Simulation summary

When Pb2FeBiO6 (Fm-3m, cubic) is calculated with MS1 (remark: doubtful), the volume is 13.8 Å³/atom.

We ran EAM (force field) on Co2PtCu4 (Imm2, orthorhombic) and found that its volume is 11.8 Å³/atom.

Measurements on C6H8Cl2N2Pt (P2/c) find a volume of 11.66 Å³/atom (296 K, diffraction). We ran r2SCAN+rVV10 on C6H8Cl2N2Pt (P2/c, monoclinic) and found that its volume is 11.2 Å³/atom.

We ran PET-OMAD-S (machine-learned potential) on Ga6Al2P5Sb3 (R3m) (-1.6% biaxial strain in the (11-20) plane) and found that its volume is 22.7 Å³/atom.

We ran mBEEF on CsNa2As (R-3m, rhombohedral) and found that its volume is 34.8 Å³/atom.

In experiments on unstrained URe2 (Cmcm), the volume is 18.12 Å³/atom (diffraction). We ran PBEsol on orthorhombic URe2 (+1% biaxial strain in the (001) plane) and found that its volume is 17.7 Å³/atom.

When RuCu3Al8 (C222) (+2.4% biaxial strain in the (010) plane) is calculated with MACE-MPA-0 (machine-learned potential), the volume is 15.6 Å³/atom.

We ran MACE-MPA-0 (machine-learned potential) on Ti3Pd2PtIn3 (P-62m) and found that its volume is 17.9 Å³/atom.